Computed values

Formula; Symmetry; Case; Theory; Remark; Result; experiment
IrSi; Pnma; (101) surface, outer planes as cut: Si/Si/Si/Si at depths of 0.0/0.5/1.5/2.1 Å, axes: 5.6 × 3.3 × 6.3 Å; r2SCAN+rVV10//rev-vdW-DF2; "not checked against measurements; the surface reconstructs far from this termination"; work function 4.79 eV; IrSi (Pnma): work function 5.08 eV (photoemission in UHV)
Ru (elemental ruthenium); No. 194; (61̄5̄0) surface plane, unreconstructed stepped surface, (101̄0) terraces with closely spaced top two planes, PBEsol minimum-energy edge termination with 7-fold coordinated Ru as its least coordinated atom; DFT-PBEsol; not checked against measurements; work function 4.76 eV; Ru (hcp, P63/mmc): work function 4.52 eV (photoelectric)
Cu (copper); No. 225; (111) cleavage through a layer of substitutional Mn on Cu sites, Mn coverage 4.52 atoms nm⁻² or 1 per 4 primitive 1×1 cells, no net cell charge, cleavage through a 2.06 Å interlayer gap, Mn on the relaxed free surface after separation; DFT-r2SCAN; -; work function (of the face with Mn) 4.65 eV; -
Mo₃Al(210); No. 223; outer planes as cut: Mo/Al/Mo/AlMo4 at depths of 0.0/0.6/1.1/1.7 Å; r2SCAN+rVV10//rev-vdW-DF2; not checked against measurements; work function 3.96 eV; -